Computed values

compound; symmetry; case; experiment; theory; remark; result
InAlO3; R-3c; -; -; GW (G0W0 from PBEsol); -; calculated band gap 3.67 eV
B1 scandium antimonide; -; -; bulk modulus = 58 GPa (powder, synchrotron X-ray diffraction under pressure); PET-OMAD-S (machine-learned potential); -; bulk modulus B_0 68 GPa
HfN5Nb2Zr2; R3m, #160; -; -; GGA-PBEsol; doubtful; mean density of states in a window of roughly ±0.2 eV centred on E_F 0.313 states/eV per atom
NiSi2; Fm-3m; +2.4% uniaxial strain along [001]; -; GGA-PBEsol; -; lowest ω_opt(Γ) (< 0 if imaginary) 305.4 1/cm
AlInN2; P-4m2, #115; lattice fixed to that of ScInN2; Al0.5In0.5N (alloy, wurtzite, P63mc): optical gap = 2.56 eV (film, sputtered on sapphire, degenerate n-type 10^20-10^21 cm-3, Burstein-Moss shifted); PBE0; -; calculated band gap 1.96 eV
GeO4Si; C2, #5; uniaxially strained by -4.5% along [001], zero transverse strain; -; HSE06@PBE; -; calculated lowest direct bandgap 6.229 eV
2H-silicon carbide; -; strained +0.75% in shear between [1-100] and [0001]; unstrained SiC (4H, P63mc): static permittivity = 10 (300 K); GGA-PBEsol; -; ε(0) 10.6
NiAs-type molybdenum mononitride; -; under uniaxial strain of +4.5% in the [11-20] direction; unstrained MoN (hexagonal, ordered, P63mc): band gap = 0 eV (a metal, no gap); revTPSS; -; calculated band gap 0.00 eV
BiGe2LiO6; P4/mmm, #123; at a pressure of 6 GPa; -; PET-OMat-S (machine-learned potential); -; lowest ω_opt(Γ) (< 0 if imaginary) -199.7 1/cm
MoN2Ta; Imm2, #44; -; -; PET-OMAD-S (machine-learned potential); -; cell volume per atom 10.2 A^3/atom
Ga4SSe3; P3m1, #156; -; -; PBE+D3(BJ); -; cell volume per atom 23.8 A^3/atom
HfSi5C4Ge2; Pmm2; -1.6% biaxial strain in the (100) plane; -; GGA-PBE; -; cell volume per atom 14.2 A^3/atom
GeSSe; -; 2D slab, in-plane ε_xx = ε_yy = +0.8%; -; RPBE+D3; doubtful; electron affinity 5.45 eV
molybdenum(IV) sulfide; -; 2D slab, in-plane ε_xx = ε_yy = +1.2%; -; non-SCC DFTB+LJ (tight binding); -; "m_h* (harmonic average over directions) 0.630 m_e; energy relative to the unstrained structure 5.860 meV atom⁻¹; average in-plane stress (tensile positive) 2.485 N/m"
AuCuIn2Sn6; C2, #5; -; -; revPBE; -; calculated band gap 0.00 eV
SiGe; P3m1; -; Si0.5Ge0.5 (alloy, amorphous): optical gap = 1.43 eV (film, hydrogenated a-Si,Ge:H, about 50 at.% Ge, magnetron sputtered, Tauc plot); GGA-PBEsol; -; calculated band gap 0.34 eV
L21 Au2InY; -; -; -; GGA-PBE; -; lowest ω_opt(Γ) (< 0 if imaginary) 66.15 1/cm
γ-N3Nb4; I4/mmm, #139; ε_biax = +2% in the (100) plane; "unstrained N3Nb4 (γ, I4/mmm): a = 4.386, c = 8.683 Å; unstrained NbN0.75 (alloy, tetragonal, I4/mmm): density = 8.32 g/cm³ (300 K, 42.9 at.% N)"; GGA-PBEsol; -; "c 8.757 Å; mass density 8.137 g/cm3; average nearest-neighbor distance 2.169 Å; d_min(Nb–first shell) 2.166 Å; maximum distance from Nb to its first-shell neighbors 2.225 Å; lattice strain perpendicular to the (100) planes -0.693 %"
AlC2Mo3; P6_3/mmc, #194; biaxially strained by +2.4% in the (0001) plane, cell otherwise fixed; -; PET-OMAD-S (machine-learned potential); -; "energy relative to the unstrained structure 18.41 meV atom⁻¹; half-trace of the in-plane stress tensor (compression negative) 9.532 GPa"
Cd6S5Se; P3m1, #156; -; -; PET-MAD-S 1.6 (machine-learned potential); -; "G_H 14.67 GPa; VRH Young's modulus 40.61 GPa; C11 79.92 GPa; C12 51.93 GPa; C13 43.91 GPa; C33 87.47 GPa"
thiogallate-type cadmium aluminum selenide; -; ε_biax = +2.4% in the (001) plane; -; SevenNet-0 (machine-learned potential); -; "energy relative to the unstrained structure 3.560 meV atom⁻¹; half-trace of the in-plane stress tensor (compression negative) 0.894 GPa"
PbMgSe2; P-6m2; -; -; PBE+D3(BJ); -; "mass density 4.943 g/cm3; average nearest-neighbor distance 2.650 Å; a-axis length 4.245 Å; c 16.77 Å; Mg-site bond length averaged over the 3 nearest neighbours 2.488 Å"
C5Ge3Si6Zr2; P3m1, #156; -; -; GGA-PBE; -; calculated band gap 0.00 eV
Heusler CoCu2Sn; -; -; -; WC; -; cell volume per atom 13.3 A^3/atom